DFT results

Formula & Space group & System & Functional & Remark & Result & experimental value \\
\hline
SrCo$_3$Ni$_2$As$_3$ & Cmcm, orthorhombic & - & PBE & - & volume per atom 15 Å³ per atom & - \\
HfNb3Si4 & Pm & -1.2% uniaxial strain along [100] & PBE & - & D(E) averaged from about 0.2 eV below to about 0.2 eV above E$_F$ 0.534 states/eV per atom; energy difference ΔE with respect to the unstrained lattice 2.095 meV/atom; σ (uniaxial, tension positive) -3.474 GPa & - \\
Pb$_3$GeO$_4$ & Cm, monoclinic & - & rev-vdW-DF2 & - & volume per atom 18 Å³ per atom & - \\
In$_3$V$_2$As$_3$ & R32, rhombohedral & - & LDA & - & D(E) averaged from about 0.2 eV below to about 0.2 eV above E$_F$ 0.527 states/eV per atom; spin polarization ratio near the Fermi energy 28.86 %; largest local magnetic moment (spin contribution) 2.316 μB & - \\
LaTaN$_2$O & Fmmm, orthorhombic & [010] axis strained uniaxially by +2% & PBEsol & - & calculated E$_g$ 0.6 eV & unstrained LaTaN2O (perovskite): optical gap 2.0 eV (powder, from absorption onset wavelength, diffuse reflectance) \\
alpha-copper indium diselenide & - & [001] axis strained uniaxially by -3% & PBEsol & - & volume per atom 24 Å³ per atom & unstrained CuInSe2 (I-42d): volume 24.29 Å³/atom (diffraction) \\
Ca7FePt2O12 & R32 & - & PBE+U & - & formation energy -2.6 eV atom⁻¹ & - \\
palladium (Pd) & Fm$\bar{3}$m, cubic & - & PBEsol & - & elastic Debye temperature θ$_D$ 287.2 K & Debye temperature 275 K (from elastic constants, elastic constants extrapolated to 0 K) \\
platinum(IV) sulfide (PtS$_2$) & P$\bar{3}$m1, trigonal & [11$\bar{2}$0] axis strained uniaxially by -1.5% & r2SCAN+rVV10 & doubtful: it relaxed to a cell whose proportions differ from the given one's by over 8% & volume per atom 19 Å³ per atom & unstrained PtS2 (P-3m1): volume 18.26 Å³/atom (diffraction) \\
Sc$_2$MnS$_4$Cl$_2$ & I4/mmm, tetragonal & - & MACE-MPA-0 (machine-learned potential) & - & volume per atom 29 Å³ per atom & - \\
Zr$_2$S$_3$Te & P3m1, trigonal & - & rev-vdW-DF2 & - & formation energy -1.3 eV atom⁻¹ & - \\
Ba$_2$SrV$_2$O$_6$ & I4/mmm, tetragonal & - & PBE+U & - & formation energy -2.8 eV atom⁻¹ & - \\
TiW & Pm$\bar{3}$m, cubic & [111] axis strained uniaxially by +2.4% & SevenNet-0 (machine-learned potential) & - & minimum optical phonon frequency ω$_{min}$ at the Γ point (imaginary modes negative) 155.9 cm-1 & - \\
monoclinic cupric fluoride & - & [001] axis strained uniaxially by -3% & PBE & not the ground state & calculated E$_g$ 0.0 eV & - \\
tetragonal LaC2 & I4/mmm & at 8 GPa & PBE & - & (V − V$_0$)/V$_0$ -7.317 % & - \\
GeSb2Te4 & - & sheet & PBE & - & unit-cell parameter a 4.257 angstrom; mean NN distance 2.983 angstrom; z$_{max}$ − z$_{min}$ of the atomic positions 11.13 angstrom & - \\